Computed values

HfTiTe6, ultrathin sheet / rSCAN (remark: doubtful) / work function Φ 5.04 eV
PbSiCSn (P3m1) / PBEsol / volume 20.9 Å^3/atom
RbAgSe (F-43m) / PBE0 / computed lowest direct band-gap energy E_dir 1.812 eV
rhombohedral NaAuC2N2 (R-3, #148) / PBE0@PBE / computed VBM–CBM gap 3.28 eV
triclinic Mn5Cr6VO16 (P1, #1) / r2SCAN / largest local magnetic moment (spin contribution) 4.450 μ_B
tetragonal Ga2Al3PAs4 (I-4m2, #119) / PET-OMat-S (machine-learned potential) / volume 23.1 Å^3/atom
tetragonal CaAg3 (I4/mmm, #139) / r2SCAN / lattice parameter a 4.450 angstrom / cell parameter along the c axis 8.235 angstrom / density ρ 7.406 g/cm3 / average nearest-neighbour interatomic distance 3.031 angstrom
tetragonal Pb2SeS (P4mm, #99) / LDA (remark: doubtful: it includes the strain energy of another functional's geometry) / enthalpy of formation -0.53 eV per atom
TaW3Mo2N6 (P3m1), +1.6% biaxial strain in the (0001) plane / r2SCAN / near-Fermi-level density of states (DOS, window half-width ≈ 0.4 eV) 0.504 states/eV per atom / strain energy Es 10.58 meV per atom / average in-plane stress (tensile positive) 10.20 GPa
trigonal Ni5CuSn6 (P-3m1, #164) / MS2 / volume 16.8 Å^3/atom
TaTi3 (Fm-3m) / MACE-MPA-0 (machine-learned potential) / C11 108.9 GPa / C12 116.5 GPa / C44 33.73 GPa
MgCd3O4 (Cm) / PBE / enthalpy of formation -1.39 eV per atom
TaSi3C4 (P3m1), -1.5% uniaxial strain along [11-20] / r2SCAN / volume 11.2 Å^3/atom
cubic Cs3AlF6, uniaxially strained by +0.5% along [110] / r2SCAN / strain energy Es 0.065 meV per atom / longitudinal stress in uniaxial tension (+) or compression (−) 0.117 GPa
In2Ga2AlSb5 (R3m), +1.5% biaxial strain in the (0001) plane, other dimensions held / PBE / softest optical mode frequency at q = 0 (negative if unstable) 27.60 cm-1
Ge2S3Se, ultrathin sheet / PBEsol (remark: doubtful: the gap is so narrow that the bands may be inverted) / electron effective mass m* 0.27 m0
rhombohedral MgZnO2 (R-3m, #166), (0001) biaxial strain, ε∥ = -1.5%, ε⊥ = 0 / LDA / softest optical mode frequency at q = 0 (negative if unstable) 182.9 cm-1
orthorhombic TaOS (Cmmm, #65), at the lattice parameters of TaOSe / PBE / near-Fermi-level density of states (DOS, window half-width ≈ 0.2 eV) 0.531 states/eV per atom
cubic EuTe (Fm-3m, #225) / PBEsol / magnetic moment 3.48 μB per atom
trigonal MnPt2Ni9 (P-3m1, #164) / PBEsol / magnetic moment 0.77 μB per atom
trigonal Sn5Ge3Si4 (P3m1, #156) / GFN1-xTB (tight binding) / softest optical mode frequency at q = 0 (negative if unstable) 22.59 cm-1
monoclinic In4SeS3 (Pm, #6), shear strain of +2.4% between the [001] and [010] directions / PBEsol / harmonic mean of the directional hole effective masses 0.301 m0 / strain energy Es 0.866 meV per atom / shear stress 0.527 GPa
hexagonal KLiO2 (P6_3/mmc, #194) / PBEsol (remark: without LO-TO splitting) / top zone-centre optical mode 789 cm-1
Co3Pd (P-6m2) / PBE / volume 12.2 Å^3/atom
InAlN2 (C2/m) / HSEsol / computed VBM–CBM gap 2.60 eV; vs experiment: Al0.5In0.5N (alloy, wurtzite, P63mc): optical gap 2.56 eV (film, sputtered on sapphire, degenerate n-type 10^20-10^21 cm-3, Burstein-Moss shifted)
tetragonal KAgTe (P4/nmm, #129), uniaxially strained by +1% along [100] / HSE03 / computed VBM–CBM gap 1.43 eV
4H-SiC (P6_3mc, #186), at 10 gigapascals / PBE+D3(BJ) / volume 9.9 Å^3/atom; vs experiment: SiC (R3m) at ambient pressure: volume 10.33 Å³/atom (diffraction)
Co2PdNi2 (R-3m), -1% biaxial strain in the (0001) plane / EAM (force field) / strain energy Es 2.521 meV per atom / average in-plane stress (tensile positive) -3.478 GPa
tetragonal ScInN2 (P4/mmm, #123) / r2SCAN / computed VBM–CBM gap 1.07 eV
orthorhombic ZrHf2Nb2N5 (Imm2, #44) / LDA (remark: doubtful: it includes the strain energy of another functional's geometry) / enthalpy of formation -2.08 eV per atom
hexagonal Ti6GaPb (P-6m2, #187), at 4 gigapascals / PBE / lattice parameter a 5.782 angstrom / cell parameter along the c axis 4.690 angstrom / density ρ 6.898 g/cm3 / average nearest-neighbour interatomic distance 2.856 angstrom / d_min(Ga–first shell) 2.869 angstrom / d_max from Ga to its first coordination shell 2.891 angstrom
NaAlSi (P4/nmm), +2.25% biaxial strain in the (001) plane, other dimensions held / PBEsol / softest optical mode frequency at q = 0 (negative if unstable) 103.9 cm-1